DFT results

Compound & Symmetry & Case & expt. & Method & Remark & Result \\
\hline
cubic neptunium bismuthide & Fm$\bar{3}$m & - & ordered moment = 2.42 μB (for Np) & PBEsol+SOC & - & largest spin moment on one atom 3.463 μB; largest orbital moment on one atom, in size 4.159 μB \\
trigonal K$_3$ErV$_2$O$_8$ & - & - & - & HSE06 & - & largest spin moment on one atom 2.956 μB \\
KNiRhCl6 & P-31c & - & - & PBEsol+SOC & - & largest spin moment on one atom 1.411 μB; largest orbital moment on one atom, in size 0.126 μB; energy relative to the P312 order -0.103 meV/atom \\
SbNi7O12 & Cm & - & - & PBE+U & - & largest spin moment on one atom 1.470 μB \\
Ba2RuNbO6 & P4/mmm & P4/mmm order with 67% unlike pairs & - & r2SCAN & - & largest spin moment on one atom 0.759 μB; energy relative to the Fm-3m order 11.48 meV/atom \\
trigonal BaIrPtO$_6$ & P312 & +1% biaxial strain in the (0001) plane, other dimensions held & - & r²SCAN+rVV10 & - & largest spin moment on one atom 1.374 μB \\
tetragonal copper(II) sulfate & I$\bar{4}$ & on the lattice of AgSO4 & unstrained CuSO4 (Pnma): ordered moment = 1 μB (powder, for Cu, neutron diffraction) & revTPSS & doubtful: the run may have ended in a false, metastable or unconverged electronic or spin state & largest spin moment on one atom 0.000 μB \\
monoclinic molybdenum tetrabromide & C2/m & +0.8% uniaxial strain along [001] & - & HISS & - & largest spin moment on one atom 0.941 μB \\